At the SevenNet-l3i5 (machine-learned potential) level, niobium phosphide (NbP) [I4_1md, tetragonal] shows a bulk modulus K of 193 GPa. Experiment gives it a bulk modulus of 207 GPa (synchrotron XRD in a diamond anvil cell).